Within MACE-MPA-0 (machine-learned potential), VAl4 in No. 229 is found to have a Voigt–Reuss–Hill shear modulus of 29.57 GPa, a Hill-averaged Young's modulus of 77.45 GPa, an elastic stiffness constant C11 of 82.87 GPa, an elastic stiffness constant C12 of 60.23 GPa, an elastic stiffness constant C44 of 54.98 GPa and a Poisson's ratio νH in the Hill approximation of 0.309.
Within DFT-r2SCAN, Ba2MnP2O8 in No. 12 ((001) plane strained biaxially by -0.8%) is found to have an average electron effective mass of 1.23 m₀.
Pb2ZrTiO6 (PZT 50/50) in No. 25 ((001) plane strained biaxially by +1.5%) was studied in DFT-PBEsol, where its V/N equals 13.7 Å3/atom.
TiCo2PtSi4 in No. 6 was studied in OFR2, where its N(E) within ~0.2 eV of EF equals 0.461 states/eV per atom.
Within BEEF-vdW, Sr2CoB2O6 in C2/m is found to have a largest local magnetic moment (spin contribution) of 2.622 μB.
Ge5Si4C in No. 44 was studied in DFT-r2SCAN, where its lattice constant a equals 3.758 Å, its cell length b equals 3.802 Å, its cell parameter along the c axis equals 26.85 Å, its ρ_calc equals 4.219 g/cm3, its average distance from each atom to its closest neighbor equals 2.288 Å and its minimum first-shell coordination distance d_min of Ge equals 2.189 Å.
Within PBEsol+D3, chalcopyrite magnesium silicon phosphide is found to have an average electron effective mass of 0.33 m₀.
Ba2MgN2 in No. 139 was studied in DFT-PBEsol, where its E_form equals -0.45 eV/atom.
SiC (silicon carbide) in No. 115 ((001) plane strained biaxially by +1%, remaining dimensions unchanged) was studied in GFN1-xTB (tight binding), where its N(E) within ~0.2 eV of EF equals 0.357 states/eV per atom, its strain energy equals 2.519 meV/atom and its direction-averaged in-plane stress σip (positive for tension) equals 3.218 GPa.
Within HISS, CaNiCoC2 in No. 119 is found to have a bulk modulus B of 153 GPa.
Within SevenNet-l3i5 (machine-learned potential), Zn2SiO4 in I-42d (at 2.5 GPa) is found to have a V/N of 11.6 Å3/atom. Experiment gives Zn2SiO4 (R-3) at ambient pressure a volume of 12.42 Å³/atom (diffraction).
Within r2SCAN+D3(BJ), C10H8Br2F2Sb2Pt in No. 2 is found to have a V/N of 13.5 Å3/atom.
Within MACE-MPA-0 (machine-learned potential), V4C2GaSn in No. 187 (remark: without LO-TO splitting) is found to have a highest Γ-point phonon frequency of 549 cm^-1.
Within DFT-PBEsol, Mn3FeCo4 in No. 123 is found to have a lattice constant a of 2.808 Å, a cell parameter along the c axis of 11.25 Å, a ρ_calc of 8.540 g/cm3 and an average distance from each atom to its closest neighbor of 2.427 Å.
BaPbIn4O8 in No. 6 was studied in DFT-PBEsol, where its V/N equals 18.6 Å3/atom.
Within HSE06+D3(BJ), C18H16N4O2 in No. 2 is found to have a calculated min. direct gap of 2.410 eV and a hole eff. mass (directional harmonic avg.) of 4.431 m₀.
Li2MgI4 in No. 65 was studied in TM (remark: doubtful), where its hole eff. mass (directional harmonic avg.) equals 0.697 m₀.
Within DFT-r2SCAN, Ag4SbBi in No. 216 is found to have a N(E) within ~0.2 eV of EF of 0.341 states/eV per atom.
Within GAM, Hg3TeSe2 in No. 36 (-3% [001] uniaxial strain) is found to have a V/N of 34.5 Å3/atom.
WAl2Mo2C5 in No. 160 was studied in DFT-r2SCAN, where its ρ_calc equals 8.041 g/cm3, its average distance from each atom to its closest neighbor equals 2.137 Å, its lattice constant a equals 3.044 Å, its cell parameter along the c axis equals 37.81 Å and its mean Al-site bond distance (CN = 6) equals 2.163 Å.
WCoCu4 in No. 216 was studied in DFT-HSE06, where its calculated energy gap equals 0.00 eV.
CaCoF5 in No. 12 ((001) plane strained biaxially by -3%) was studied in DFT-r2SCAN, where its largest local magnetic moment (spin contribution) equals 3.212 μB and its direction-averaged in-plane stress σip (positive for tension) equals -8.267 GPa.
Within SG4, Sc4PtNi2Al in No. 166 ((0001) plane strained biaxially by -1.5%, remaining dimensions unchanged) is found to have a N(E) within ~0.2 eV of EF of 0.688 states/eV per atom, a strain energy of 6.773 meV/atom and a direction-averaged in-plane stress σip (positive for tension) of -4.272 GPa.
ordered In0.625Ga0.375As in No. 6 was studied in DFT (LDA) (remark: doubtful: it includes the strain energy of another functional's geometry), where its total energy with respect to the Pmm2 configuration with 38% unlike-atom pairs equals 3.998 meV/atom.